Relaxed structures from a DFT study of interstitial Co in Dy2O3 (Ia-3)

They can include metastable forms and reference structures, such as a clean host or a free molecule. Learned potentials proposed many of the starting structures, and made any amorphous part.

A periodic cell (CoDy32O48, charge +4, net moment 1 μB), relaxed in HSE06 with forces of up to 0.14 eV/Å left:
81
Lattice="0 0 -10.5989 0 10.5989 0 10.5989 0 0" pbc="T T T"
Dy 2.669 2.993 -10.597
O 3.806 1.383 -9.562
O 6.764 3.952 -9.622
O 1.473 6.671 -9.523
O 4.189 9.076 -9.264
O 9.527 1.476 -9.23
O 1.055 3.785 -9.22
O 8.764 9.103 -9.238
O 6.635 1.108 -9.079
O 3.93 4.308 -9.123
O 6.639 7.071 -9.12
O 1.339 9.624 -9.133
O 9.101 6.667 -8.754
Dy 5.25 2.681 -8.295
Dy 0.217 7.988 -8.217
Dy 2.989 0.032 -7.969
Dy 7.668 5.079 -7.982
Dy 8.224 0.217 -7.915
Dy 2.308 5.264 -7.927
Co 7.943 7.947 -7.944
Dy 5.078 7.905 -7.682
Dy 0.049 2.616 -7.602
O 6.788 9.233 -7.143
O 1.37 0.992 -6.772
O 9.263 4.191 -6.818
O 3.952 6.273 -6.763
O 9.233 8.796 -6.79
O 4.246 1.51 -6.679
O 6.369 3.816 -6.666
O 7.104 6.786 -6.65
O 1.103 6.822 -6.634
O 3.825 9.226 -6.373
O 9.137 1.341 -6.274
O 1.491 3.915 -6.334
Dy 5.221 0.039 -5.263
Dy 2.638 2.31 -5.302
Dy 7.971 2.987 -5.264
Dy 5.266 5.222 -5.261
Dy 0.002 5.296 -5.295
Dy 2.683 7.602 -5.251
Dy 0.042 0.031 -5.221
Dy 7.918 8.216 -5.082
O 6.774 1.366 -4.307
O 3.824 3.923 -4.271
O 9.079 6.635 -4.187
O 1.516 9.218 -4.244
O 6.28 9.13 -3.962
O 1.029 1.477 -3.924
O 9.564 3.806 -3.914
O 4.307 6.772 -3.93
O 3.926 1.028 -3.822
O 6.681 4.245 -3.786
O 1.385 6.335 -3.804
O 9.231 9.523 -3.821
Dy 5.304 2.639 -2.988
Dy 0.035 7.927 -2.985
Dy 7.604 0.045 -2.682
Dy 2.996 5.302 -2.659
Dy 8.294 5.25 -2.614
Dy 2.311 10.596 -2.639
Dy 0 2.662 -2.311
Dy 5.264 7.971 -2.313
O 9.221 1.054 -1.516
O 1.379 4.271 -1.479
O 6.665 6.37 -1.486
O 3.916 9.563 -1.493
O 6.337 1.489 -1.384
O 4.278 3.826 -1.372
O 0.993 9.129 -1.37
O 9.619 6.766 -1.334
O 3.786 6.682 -1.05
O 6.818 9.259 -1.109
O 1.482 1.378 -1.029
O 9.129 3.93 -0.991
Dy 7.976 7.671 -0.213
Dy 5.266 5.276 -0.067
Dy 5.298 0.001 0
Dy 0.04 0.083 -0.042
Dy 7.928 2.309 -0.034
Dy 0.085 5.256 -0.038
Dy 2.613 8.296 -0.049

A periodic cell (CoDy32O48, charge +3, net moment 4 μB), relaxed in HSE06 with forces of up to 0.14 eV/Å left:
81
Lattice="0 0 -10.5989 0 10.5989 0 10.5989 0 0" pbc="T T T"
O 3.808 1.381 -9.563
O 6.762 3.937 -9.607
O 1.473 6.68 -9.529
O 8.952 9.203 -9.385
O 4.203 9.081 -9.26
O 9.545 1.523 -9.244
O 1.053 3.796 -9.22
O 6.511 6.945 -9.191
O 6.649 1.089 -9.087
O 3.928 4.299 -9.116
O 1.373 9.631 -9.142
O 9.101 6.646 -8.74
Dy 5.255 2.665 -8.3
Dy 0.215 8.026 -8.219
Dy 2.998 0.028 -7.967
Dy 8.284 0.206 -7.95
Dy 7.613 5.091 -7.947
Dy 2.3 5.269 -7.93
Co 7.949 7.948 -7.949
Dy 5.083 7.87 -7.678
Dy 0.043 2.632 -7.597
O 6.796 9.25 -7.157
O 1.371 0.998 -6.781
O 9.248 4.208 -6.809
O 3.926 6.264 -6.754
O 4.246 1.501 -6.677
O 6.352 3.774 -6.653
O 9.386 8.951 -6.706
O 1.095 6.815 -6.637
O 6.945 6.692 -6.512
O 3.826 9.216 -6.368
O 9.135 1.36 -6.29
O 1.49 3.916 -6.333
Dy 5.233 0.032 -5.275
Dy 2.636 2.307 -5.295
Dy 7.972 2.981 -5.261
Dy 0.004 5.295 -5.293
Dy 5.309 5.263 -5.273
Dy 2.672 7.596 -5.251
Dy 0.016 10.589 -5.262
Dy 7.95 8.222 -5.123
O 6.775 1.361 -4.301
O 3.827 3.922 -4.271
O 9.096 6.642 -4.194
O 1.507 9.213 -4.242
O 6.301 9.118 -3.981
O 1.024 1.474 -3.93
O 9.566 3.808 -3.911
O 4.292 6.774 -3.928
O 3.928 1.017 -3.828
O 6.686 4.24 -3.78
O 1.382 6.33 -3.796
O 9.233 9.525 -3.789
Dy 5.295 2.646 -2.991
Dy 0.03 7.928 -2.973
Dy 7.602 0.035 -2.681
Dy 3.003 5.292 -2.659
Dy 2.296 0.006 -2.639
Dy 8.295 5.263 -2.617
Dy 0.004 2.651 -2.307
Dy 5.268 7.968 -2.326
O 9.212 1.057 -1.518
O 1.37 4.28 -1.47
O 6.664 6.371 -1.509
O 3.917 9.565 -1.502
O 6.332 1.489 -1.387
O 4.274 3.823 -1.368
O 1.006 9.122 -1.37
O 9.597 6.778 -1.317
O 3.791 6.683 -1.056
O 6.802 9.254 -1.104
O 1.472 1.375 -1.027
O 9.122 3.936 -0.997
Dy 7.948 7.674 -0.175
Dy 5.294 0.002 -0.005
Dy 10.589 0.034 -0.025
Dy 7.925 2.316 -0.037
Dy 2.662 2.99 -0.003
Dy 0.066 5.265 -0.023
Dy 5.282 5.307 -0.036
Dy 2.626 8.3 -0.048

A periodic cell (CoDy32O48, charge -1), relaxed in HSE06:
81
Lattice="0 0 -10.5989 0 10.5989 0 10.5989 0 0" pbc="T T T"
Dy 2.642 2.979 -10.595
O 3.889 1.403 -9.623
O 6.796 3.956 -9.58
O 1.513 6.653 -9.592
O 9.071 9.232 -9.611
O 9.479 1.603 -9.281
O 4.284 9.088 -9.264
O 1.36 9.428 -9.265
O 1.051 3.837 -9.246
O 6.347 6.809 -9.25
O 6.685 1.046 -9.122
O 3.939 4.266 -9.113
O 9.221 6.335 -9.134
Dy 5.332 2.667 -8.323
Dy 10.591 7.949 -8.292
Co 0.859 0.019 -7.971
Dy 3.188 0.017 -7.97
Dy 8.356 0.017 -7.97
Dy 2.317 5.317 -7.97
Dy 7.609 5.317 -7.97
Dy 10.59 2.685 -7.649
Dy 5.332 7.966 -7.617
O 9.22 4.299 -6.806
O 3.939 6.367 -6.828
O 6.684 9.588 -6.819
O 1.359 1.207 -6.675
O 4.283 1.545 -6.676
O 6.347 3.824 -6.69
O 1.051 6.798 -6.694
O 9.479 9.03 -6.66
O 6.796 6.678 -6.36
O 9.07 1.401 -6.329
O 1.513 3.982 -6.349
O 3.889 9.23 -6.317
Dy 5.337 0.036 -5.308
Dy 2.644 2.346 -5.29
Dy 7.958 3.023 -5.315
Dy 0.007 5.324 -5.321
Dy 5.291 5.317 -5.321
Dy 2.642 7.654 -5.345
Dy 7.933 8.291 -5.3
Dy 10.595 10.592 -5.327
O 6.814 1.407 -4.255
O 3.81 3.96 -4.26
O 9.096 6.678 -4.268
O 1.503 9.242 -4.263
O 4.253 6.823 -3.961
O 1.05 1.511 -3.916
O 9.563 3.823 -3.945
O 6.334 9.133 -3.939
O 3.941 1.073 -3.814
O 6.667 4.284 -3.815
O 1.378 6.365 -3.821
O 9.219 9.551 -3.805
Dy 5.302 2.672 -3.003
Dy 0.004 7.969 -3.012
Dy 2.311 0.018 -2.671
Dy 7.62 0.017 -2.671
Dy 2.989 5.316 -2.671
Dy 8.295 5.317 -2.671
Dy 0.004 2.665 -2.329
Dy 5.301 7.962 -2.338
O 9.219 1.083 -1.536
O 1.378 4.269 -1.521
O 6.666 6.35 -1.526
O 3.941 9.56 -1.527
O 6.334 1.501 -1.403
O 4.253 3.811 -1.381
O 9.563 6.81 -1.396
O 1.05 9.123 -1.425
O 1.503 1.391 -1.078
O 9.096 3.955 -1.073
O 3.809 6.674 -1.082
O 6.814 9.226 -1.087
Dy 2.644 8.287 -0.051
Dy 5.338 -0.001 -0.033
Dy 10.595 0.041 -0.015
Dy 7.933 2.343 -0.041
Dy 0.007 5.31 -0.021
Dy 5.29 5.316 -0.02
Dy 7.958 7.611 -0.027

A periodic cell (CoDy32O48, net moment 1 μB), relaxed in HSE06 with forces of up to 0.17 eV/Å left:
81
Lattice="0 0 -10.5989 0 10.5989 0 10.5989 0 0" pbc="T T T"
O 3.822 1.381 -9.576
O 6.827 3.932 -9.57
O 1.525 6.699 -9.567
O 9.136 9.249 -9.56
O 1.055 3.854 -9.253
O 4.276 9.109 -9.25
O 1.398 9.562 -9.27
O 9.643 1.444 -9.217
O 6.351 6.813 -9.247
O 6.688 1.065 -9.126
O 3.944 4.265 -9.117
O 9.244 6.349 -9.11
Dy 5.307 2.661 -8.308
Dy 0.033 7.955 -8.264
Co 0.432 0.162 -8.108
Dy 2.334 5.331 -7.969
Dy 7.603 5.33 -7.965
Dy 3.04 10.583 -7.939
Dy 8.232 10.577 -7.944
Dy 10.595 2.804 -7.62
Dy 5.3 7.957 -7.62
O 1.392 1.226 -6.819
O 9.208 4.32 -6.786
O 3.94 6.356 -6.812
O 6.634 9.566 -6.797
O 4.267 1.516 -6.682
O 6.354 3.807 -6.685
O 1.052 6.793 -6.677
O 9.428 9.035 -6.674
O 9.13 1.377 -6.4
O 6.788 6.679 -6.357
O 1.512 3.996 -6.344
O 3.836 9.234 -6.335
Dy 5.299 0.022 -5.302
Dy 2.661 2.354 -5.311
Dy 7.965 2.997 -5.318
Dy 0.002 5.336 -5.296
Dy 5.308 5.311 -5.313
Dy 2.65 7.632 -5.329
Dy 7.913 8.28 -5.284
Dy 0.036 10.54 -5.346
O 6.812 1.391 -4.275
O 3.816 3.952 -4.261
O 9.088 6.675 -4.251
O 1.519 9.231 -4.261
O 1.059 1.499 -3.969
O 9.563 3.812 -3.947
O 4.269 6.818 -3.946
O 6.33 9.132 -3.922
O 3.943 1.084 -3.812
O 6.686 4.269 -3.816
O 1.385 6.356 -3.811
O 9.236 9.564 -3.815
Dy 5.318 2.672 -2.999
Dy 0.006 7.953 -3.024
Dy 2.337 0.014 -2.695
Dy 7.609 0.019 -2.681
Dy 3.009 5.317 -2.663
Dy 8.3 5.302 -2.652
Dy 0.025 2.674 -2.352
Dy 5.319 7.956 -2.32
O 9.224 1.09 -1.556
O 1.388 4.271 -1.521
O 6.691 6.354 -1.506
O 3.957 9.571 -1.528
O 6.371 1.528 -1.38
O 4.259 3.803 -1.379
O 9.564 6.826 -1.385
O 1.082 9.085 -1.444
O 1.51 1.38 -1.1
O 3.828 6.672 -1.061
O 6.828 9.246 -1.053
O 9.127 3.94 -1.045
Dy 10.587 10.575 -0.174
Dy 5.309 0.02 -0.024
Dy 7.982 2.31 -0.008
Dy 2.65 2.988 -0.007
Dy 0.024 5.34 -0.029
Dy 5.319 5.297 -0.018
Dy 7.969 7.622 -0.004
Dy 2.679 8.299 -0.047

A periodic cell (CoDy32O48, charge +1, net moment 2 μB), relaxed in HSE06:
81
Lattice="0 0 -10.5989 0 10.5989 0 10.5989 0 0" pbc="T T T"
Dy 0 0.01 -10.578
Dy 5.285 0.014 -10.576
Dy 7.94 2.316 -10.556
Dy 5.283 5.299 -10.572
Dy 10.576 5.316 -10.595
Dy 7.931 7.614 -10.574
Dy 2.644 8.305 -10.561
Dy 2.622 2.991 -10.478
O 1.474 6.684 -9.557
O 3.782 1.373 -9.512
O 6.783 3.937 -9.53
O 9.098 9.246 -9.549
O 9.559 1.508 -9.21
O 1.001 3.835 -9.207
O 6.312 6.8 -9.209
O 4.247 9.116 -9.198
O 6.663 1.052 -9.079
O 3.914 4.263 -9.064
O 9.213 6.344 -9.095
O 1.362 9.568 -9.078
Dy 5.3 2.655 -8.268
Dy 10.578 7.964 -8.28
Dy 8.283 0.012 -7.93
Dy 2.283 5.338 -7.937
Dy 7.581 5.321 -7.927
Dy 2.983 10.593 -7.921
Dy 10.565 2.678 -7.59
Dy 5.287 7.967 -7.578
O 1.351 1.069 -6.795
O 9.202 4.28 -6.778
O 3.903 6.363 -6.779
O 6.652 9.585 -6.763
O 4.265 1.497 -6.652
O 1.019 6.816 -6.659
O 6.304 3.824 -6.648
O 9.553 9.131 -6.648
O 9.082 1.396 -6.327
O 1.484 3.959 -6.347
O 6.766 6.685 -6.307
O 3.791 9.246 -6.301
Dy 2.643 2.341 -5.382
Dy 5.289 0.016 -5.262
Dy 10.581 0.033 -5.285
Dy 7.924 3.016 -5.301
Dy 5.266 5.322 -5.279
Dy 10.58 5.318 -5.281
Dy 2.621 7.627 -5.296
Dy 7.934 8.316 -5.284
O 1.464 9.243 -4.261
O 6.798 1.385 -4.227
O 9.083 6.696 -4.243
O 3.728 3.925 -4.147
O 1.114 1.571 -3.889
O 9.515 3.815 -3.922
O 4.231 6.831 -3.91
O 6.331 9.115 -3.9
O 6.654 4.298 -3.798
O 1.34 6.383 -3.778
O 9.213 9.593 -3.788
O 3.893 1.146 -3.727
Dy 5.384 2.676 -2.954
Dy 10.56 7.974 -2.979
Dy 7.593 -0.001 -2.618
Co 2.63 2.67 -2.632
Dy 8.271 5.333 -2.641
Dy 2.958 5.418 -2.618
Dy 2.308 10.514 -2.64
Dy 10.479 2.655 -2.304
Dy 5.304 7.958 -2.279
O 9.209 1.033 -1.46
O 1.374 4.184 -1.534
O 6.651 6.339 -1.471
O 3.926 9.549 -1.48
O 4.153 3.764 -1.369
O 9.534 6.816 -1.359
O 6.349 1.517 -1.336
O 1.035 9.1 -1.348
O 1.536 1.406 -1.109
O 9.067 3.947 -1.031
O 3.802 6.689 -0.997
O 6.782 9.235 -1.016

A periodic cell (CoDy32O48, charge +3), relaxed in DD-RSH-CAM:
81
Lattice="0 0 -10.5989 0 10.5989 0 10.5989 0 0" pbc="T T T"
Dy 0.049 5.276 -10.598
O 3.806 1.387 -9.564
O 6.764 3.957 -9.608
O 1.492 6.668 -9.526
O 4.191 9.087 -9.258
O 8.818 9.122 -9.274
O 9.526 1.49 -9.229
O 1.056 3.793 -9.213
O 6.639 1.106 -9.089
O 3.931 4.302 -9.125
O 6.624 7.078 -9.122
O 1.341 9.607 -9.132
O 9.123 6.623 -8.817
Dy 5.256 2.679 -8.297
Dy 0.18 7.974 -8.228
Dy 2.984 0.031 -7.974
Dy 7.67 5.117 -7.975
Dy 8.228 0.18 -7.922
Dy 2.313 5.266 -7.923
Co 7.949 7.948 -7.948
Dy 5.119 7.922 -7.668
Dy 0.042 2.619 -7.601
O 6.774 9.274 -7.078
O 1.367 0.995 -6.772
O 9.259 4.191 -6.808
O 3.957 6.288 -6.766
O 9.275 8.82 -6.773
O 4.243 1.504 -6.685
O 6.37 3.806 -6.668
O 1.108 6.809 -6.639
O 7.077 6.772 -6.622
O 3.806 9.228 -6.372
O 9.133 1.341 -6.289
O 1.492 3.91 -6.333
Dy 5.249 0.02 -5.299
Dy 2.641 2.301 -5.298
Dy 7.973 2.984 -5.27
Dy 5.299 5.249 -5.278
Dy 0 5.299 -5.299
Dy 2.68 7.599 -5.255
Dy 0.02 10.596 -5.249
Dy 7.922 8.227 -5.118
O 6.773 1.368 -4.303
O 3.834 3.927 -4.277
O 9.088 6.638 -4.191
O 1.505 9.211 -4.243
O 6.289 9.132 -3.958
O 1.021 1.465 -3.928
O 9.563 3.805 -3.911
O 4.303 6.773 -3.93
O 3.928 1.021 -3.833
O 6.686 4.243 -3.793
O 1.387 6.333 -3.805
O 9.228 9.525 -3.806
Dy 5.298 2.64 -2.996
Dy 0.03 7.923 -2.985
Dy 7.599 0.041 -2.68
Dy 2.997 5.298 -2.658
Dy 2.303 -0.001 -2.641
Dy 8.297 5.256 -2.618
Dy 0 2.657 -2.301
Dy 5.269 7.973 -2.314
O 9.212 1.054 -1.505
O 1.371 4.277 -1.466
O 6.669 6.371 -1.492
O 3.911 9.562 -1.493
O 6.334 1.493 -1.387
O 4.277 3.832 -1.37
O 0.995 9.124 -1.368
O 9.609 6.764 -1.341
O 3.793 6.684 -1.055
O 6.809 9.258 -1.107
O 1.465 1.369 -1.022
O 9.124 3.93 -0.996
Dy 7.975 7.668 -0.18
Dy 5.279 5.298 -0.051
Dy 0.001 0.05 -0.02
Dy 5.298 -0.001 0
Dy 7.924 2.314 -0.028
Dy 2.657 2.994 0
Dy 2.618 8.298 -0.043

A periodic cell (CoDy32O48, net moment 1 μB), relaxed in DD-RSH-CAM with forces of up to 0.17 eV/Å left:
81
Lattice="0 0 -10.5989 0 10.5989 0 10.5989 0 0" pbc="T T T"
Dy 7.969 7.63 -10.597
O 3.82 1.382 -9.571
O 6.817 3.933 -9.572
O 1.526 6.701 -9.563
O 9.142 9.258 -9.54
O 1.059 3.853 -9.253
O 1.403 9.587 -9.274
O 9.638 1.448 -9.226
O 6.358 6.808 -9.245
O 4.273 9.113 -9.24
O 6.677 1.072 -9.131
O 3.943 4.261 -9.125
O 9.246 6.351 -9.113
Dy 5.301 2.663 -8.306
Dy 0.047 7.952 -8.261
Co 0.331 0.145 -8.09
Dy 2.337 5.324 -7.969
Dy 7.611 5.324 -7.967
Dy 3.038 10.57 -7.926
Dy 8.201 10.583 -7.949
Dy 10.597 2.802 -7.624
Dy 5.309 7.952 -7.619
O 1.402 1.222 -6.834
O 9.211 4.308 -6.782
O 3.934 6.364 -6.817
O 6.64 9.562 -6.792
O 4.272 1.501 -6.682
O 6.353 3.812 -6.688
O 1.037 6.752 -6.687
O 9.435 9.062 -6.684
O 9.142 1.366 -6.421
O 6.79 6.676 -6.36
O 1.51 3.982 -6.35
O 3.873 9.231 -6.332
Dy 2.623 7.656 -5.353
Dy 5.307 0.016 -5.293
Dy 2.666 2.352 -5.317
Dy 7.962 2.988 -5.324
Dy 0.007 5.324 -5.291
Dy 5.3 5.318 -5.314
Dy 7.93 8.279 -5.294
Dy 0.044 10.548 -5.324
O 6.817 1.388 -4.27
O 3.82 3.95 -4.261
O 9.097 6.673 -4.248
O 1.516 9.235 -4.225
O 1.073 1.503 -3.966
O 4.261 6.826 -3.953
O 9.553 3.809 -3.948
O 6.352 9.13 -3.922
O 3.95 1.085 -3.814
O 6.687 4.268 -3.825
O 1.381 6.361 -3.82
O 9.244 9.553 -3.815
Dy 5.321 2.675 -3
Dy 0.011 7.946 -3.01
Dy 2.348 0.017 -2.686
Dy 7.619 0.016 -2.677
Dy 3.003 5.325 -2.673
Dy 8.294 5.304 -2.654
Dy 0.025 2.678 -2.356
Dy 5.318 7.958 -2.326
O 9.228 1.094 -1.557
O 1.387 4.273 -1.523
O 6.691 6.36 -1.504
O 3.958 9.569 -1.519
O 6.378 1.525 -1.38
O 4.26 3.811 -1.385
O 9.559 6.82 -1.381
O 1.082 9.089 -1.434
O 1.501 1.382 -1.102
O 9.128 3.941 -1.052
O 3.828 6.679 -1.068
O 6.824 9.251 -1.051
Dy 10.582 10.571 -0.179
Dy 5.303 0.024 -0.023
Dy 7.988 2.314 -0.003
Dy 2.65 2.987 -0.013
Dy 0.024 5.336 -0.026
Dy 5.316 5.306 -0.02
Dy 2.677 8.302 -0.041

A periodic cell (CoDy32O48, charge -1), relaxed in DD-RSH-CAM with forces of up to 0.11 eV/Å left:
81
Lattice="0 0 -10.5989 0 10.5989 0 10.5989 0 0" pbc="T T T"
Dy 2.64 2.978 -10.593
O 3.902 1.405 -9.621
O 6.789 3.963 -9.578
O 1.507 6.654 -9.584
O 9.081 9.243 -9.596
O 9.435 1.628 -9.289
O 6.356 6.808 -9.251
O 4.299 9.083 -9.271
O 1.367 9.415 -9.275
O 1.049 3.84 -9.247
O 6.674 1.051 -9.129
O 3.936 4.266 -9.117
O 9.221 6.342 -9.134
Dy 5.334 2.678 -8.321
Dy 10.585 7.956 -8.28
Co 0.963 0.019 -7.971
Dy 3.262 0.016 -7.97
Dy 8.337 0.015 -7.97
Dy 2.314 5.316 -7.969
Dy 7.614 5.319 -7.97
Dy 10.583 2.682 -7.66
Dy 5.338 7.955 -7.619
O 9.219 4.291 -6.805
O 3.936 6.369 -6.825
O 6.673 9.584 -6.811
O 1.363 1.224 -6.667
O 4.298 1.547 -6.669
O 6.357 3.824 -6.689
O 1.049 6.795 -6.694
O 9.434 9.004 -6.652
O 1.505 3.982 -6.355
O 6.788 6.67 -6.36
O 9.079 1.391 -6.348
O 3.902 9.226 -6.319
Dy 5.338 0.032 -5.295
Dy 2.638 2.348 -5.292
Dy 7.965 3.013 -5.315
Dy 0.007 5.321 -5.322
Dy 5.286 5.311 -5.324
Dy 2.64 7.655 -5.344
Dy 7.919 8.277 -5.291
Dy 10.586 10.578 -5.337
O 6.813 1.406 -4.253
O 3.81 3.958 -4.255
O 9.1 6.674 -4.26
O 1.494 9.238 -4.26
O 4.252 6.819 -3.96
O 1.044 1.499 -3.92
O 9.559 3.827 -3.948
O 6.333 9.138 -3.927
O 3.936 1.077 -3.815
O 6.667 4.28 -3.822
O 1.377 6.367 -3.824
O 9.218 9.543 -3.808
Dy 5.302 2.673 -3.003
Dy 0.003 7.968 -3.004
Dy 2.304 0.017 -2.672
Dy 7.63 0.019 -2.672
Dy 2.986 5.317 -2.67
Dy 8.289 5.315 -2.669
Dy 0 2.666 -2.339
Dy 5.298 7.961 -2.337
O 9.219 1.089 -1.532
O 1.377 4.265 -1.517
O 6.668 6.356 -1.521
O 3.937 9.558 -1.526
O 6.332 1.495 -1.412
O 4.251 3.814 -1.382
O 9.557 6.808 -1.395
O 1.042 9.135 -1.422
O 1.495 1.397 -1.083
O 9.102 3.96 -1.078
O 3.81 6.674 -1.085
O 6.816 9.228 -1.09
Dy 7.919 2.357 -0.052
Dy 2.638 8.288 -0.053
Dy 5.339 0 -0.045
Dy 10.587 0.054 -0.007
Dy 0.008 5.316 -0.019
Dy 5.289 5.321 -0.02
Dy 7.963 7.619 -0.024

A periodic cell (CoDy32O48, charge +2, net moment 3 μB), relaxed in DD-RSH-CAM:
81
Lattice="0 0 -10.5989 0 10.5989 0 10.5989 0 0" pbc="T T T"
Dy 0.05 0.027 -10.587
Dy 0.012 5.244 -10.587
Dy 7.943 7.586 -10.585
Dy 2.718 8.284 -10.586
O 1.512 6.658 -9.565
O 9.149 9.212 -9.565
O 3.823 1.359 -9.54
O 6.839 3.912 -9.54
O 9.577 1.489 -9.243
O 1.083 3.783 -9.243
O 6.375 6.77 -9.215
O 4.286 9.1 -9.215
O 6.704 1.024 -9.106
O 3.957 4.247 -9.106
O 9.251 6.323 -9.117
O 1.41 9.547 -9.117
Dy 0.031 7.935 -8.414
Dy 5.33 2.636 -8.298
Dy 2.361 5.28 -7.987
Dy 8.3 10.589 -7.986
Dy 7.652 5.284 -7.935
Dy 3.008 10.587 -7.935
Dy 0.031 2.636 -7.651
Dy 5.33 7.935 -7.629
O 1.368 1.037 -6.775
O 9.292 4.235 -6.775
O 3.945 6.337 -6.797
O 6.714 9.534 -6.797
O 4.283 1.487 -6.676
O 6.378 3.784 -6.676
O 1.042 6.834 -6.631
O 9.617 9.038 -6.634
O 9.084 1.368 -6.39
O 1.576 3.904 -6.39
O 6.802 6.649 -6.323
O 3.858 9.221 -6.323
Co 0.029 7.937 -5.411
Dy 5.335 0.026 -5.305
Dy 2.71 2.293 -5.311
Dy 7.951 2.979 -5.31
Dy 5.325 5.245 -5.306
Dy 2.837 7.577 -5.276
Dy 7.822 8.293 -5.276
Dy 10.547 0.175 -5.249
Dy 0.112 5.098 -5.249
O 9.306 6.743 -4.415
O 1.355 9.128 -4.416
O 6.843 1.357 -4.246
O 3.817 3.914 -4.245
O 1.083 1.506 -3.918
O 9.578 3.766 -3.918
O 4.332 6.76 -3.907
O 6.328 9.109 -3.907
O 3.951 1.025 -3.808
O 6.709 4.247 -3.808
O 1.403 6.396 -3.802
O 9.259 9.472 -3.805
Dy 5.331 2.635 -2.983
Dy 0.032 7.934 -2.783
Dy 8.323 5.279 -2.661
Dy 2.337 10.591 -2.661
Dy 3.027 5.287 -2.627
Dy 7.634 10.583 -2.628
Dy 0.03 2.636 -2.28
Dy 5.33 7.935 -2.276
O 9.27 1.02 -1.503
O 1.391 4.25 -1.502
O 6.719 6.324 -1.505
O 3.942 9.547 -1.505
O 6.373 1.478 -1.374
O 4.288 3.792 -1.374
O 9.545 6.749 -1.357
O 1.116 9.122 -1.357
O 1.556 1.353 -1.078
O 9.105 3.918 -1.078
O 3.842 6.657 -1.031
O 6.818 9.212 -1.033
Dy 5.314 -0.001 -0.002
Dy 7.962 2.299 -0.01
Dy 2.698 2.972 -0.009
Dy 5.347 5.271 -0.002
